Simulation summary

When Zr2RuGa3 in P63/mmc is calculated with DFT-r2SCAN, the shear modulus is 88 GPa and the Young's modulus is 221 GPa.

We ran r2SCAN0 on Bi2Al4O9 in Pbam and found that its static dielectric constant is 12.

We ran r2SCAN, with independent particles on Nb3B3C in Cmcm and found that its film's extinction coefficient k at 365 nm is 2.59 and its film's refractive index n at 365 nm is 2.42.

Experimentally, SeO2 (P42/mbc) has a volume of 14.75 Å³/atom (286 K, diffraction). When γ-SeO2 in Pmc21 is calculated with r2SCAN+rVV10, the volume is 14 Å³/atom.

When CdI2-type SiS2 is calculated with DFT-r2SCAN, the electron-phonon coupling λ with 0.1 holes per atom in r2SCAN is 1.00, the logarithmic mean energy of the phonons that couple with 0.1 holes per atom in r2SCAN is 18.4 meV, the superconducting temperature by anisotropic theory with 0.1 holes per atom in r2SCAN is 17.6 K and the superconducting temperature with 0.1 holes per atom in r2SCAN is 16.0 K.

We ran DFT-PBEsol on ZrNbN(111) surface in P4/nmm and found that its surface energy is 2.4 J/m2.

When Y3Ge6N11 in P4bm is calculated with DD-r2SCANH with spin-orbit coupling, the calculated band gap is 4.6 eV.

We ran HSE06, with r2SCAN's spin-orbit correction on BaO3 in Aea2 and found that its calculated band gap in the photodiode is 4.49 eV.

We ran DFT-r2SCAN on Ti2Mn4Al3 in P-3m1 and found that its formation energy is -0.3 eV/atom.

When Y3AlSe6 in Cmc21 is calculated with r2SCAN+rVV10, the volume is 26 Å³/atom.

When Nb2MoRu in Fm-3m is calculated with DFT-r2SCAN, the root-mean-square Fermi velocity is 5.91 10⁵ m/s, the plasma frequency along a is 4.64 eV, the plasma frequency along b is 4.64 eV and the plasma frequency along c is 4.64 eV.

When Co9Ge4B2 in I-42m is calculated with Meep, on r2SCAN, the wire-grid extinction ratio at 248 nm is 40.2 dB and the wire-grid transmittance at 248 nm is 42 %.

When Sc3ZrCu2 in P4/mmm is calculated with r2SCAN+rVV10, the formation energy is -0.2 eV/atom.

When Sc4Bi3Se in P-6m2 is calculated with r2SCAN+rVV10, the shear modulus is 41 GPa and the Young's modulus is 102 GPa.

When KAs in P212121 is calculated with DFT-r2SCAN, the calculated Kane energy of the transition across the least direct gap is 0.84 eV.

When Sr2GaNbO6 in I4/m is calculated with DFT-r2SCAN, the magnetic moment is 0.0 μB/atom.

When Rb2S3 in Cmc21 is calculated with AMSET (on r2SCAN's bands), the mobility of electrons in the photodiode is 10.8 cm²/(V s) and the mobility of holes in the photodiode is 0.6 cm²/(V s).

We ran Boltzmann equation in r2SCAN+U, with Dy's mass set to 40 on perovskite DyCrO3 (temperature: 300, grain: 50, mass of: Dy, mass: 40.0) (remark: without scattering by spins) and found that its mean lattice thermal conductivity at 300 K by the Boltzmann equation in r2SCAN+U, with one element's mass changed is 12.13 W/(m K), its lattice thermal conductivity in its best direction at 300 K by the Boltzmann equation in r2SCAN+U, with one element's mass changed is 12.61 W/(m K), its lattice thermal conductivity in its worst direction at 300 K by the Boltzmann equation in r2SCAN+U, with one element's mass changed is 11.74 W/(m K), its ratio of the best direction's lattice thermal conductivity to the worst's at 300 K by the Boltzmann equation in r2SCAN+U, with one element's mass changed is 1.07, its mean lattice thermal conductivity with one isotope of each element at 300 K by the Boltzmann equation in r2SCAN+U, with one element's mass changed is 12.20 W/(m K) and its lattice thermal conductivity along a at 300 K by the Boltzmann equation in r2SCAN+U, with one element's mass changed is 12.03 W/(m K).

When Pr3Rh7Pd2 in R-3m is calculated with DFT-r2SCAN, the mean ε2 of the transitions between bands from 800 to 2500 nm is 58.6, the mean absorption of a small sphere in water from 700 to 1350 nm is 3.5 μm² per μm³ and the mean absorption of a small sphere in water from 400 to 700 nm is 12.9 μm² per μm³.

When CuBS2 in I-42d is calculated with AMSET without the carriers' screening of phonons (r2SCAN's bands fitted to HSE06's, with spin-orbit coupling), the share of polar phonons in the pure crystal's scattering of holes at 600 K is 97 %, the ratio of the best axis's peak power factor with holes at 600 K by AMSET to the worst axis's at that doping is 1.4, the peak power factor with holes at 600 K by AMSET along the best axis is 34.6 μW/(cm K²), the conductivity with 10¹⁹ holes per cm³ at 600 K by AMSET is 32 S/cm and the mobility with 10¹⁹ holes per cm³ at 600 K by AMSET is 20 cm²/(V s).

We ran r2SCANh on NaGaO2 in R-3m and found that its calculated band gap is 5.0 eV.

When La4As2O9 in P1 is calculated with r2SCANh, the calculated band gap is 3.9 eV.

When L21 ScPd2In is calculated with DFT-PBEsol, the bulk modulus is 137 GPa.

We ran Meep, on r2SCAN on Re2N in P63/mmc and found that its wire-grid extinction ratio at 365 nm is 58.3 dB and its wire-grid transmittance at 365 nm is 59 %.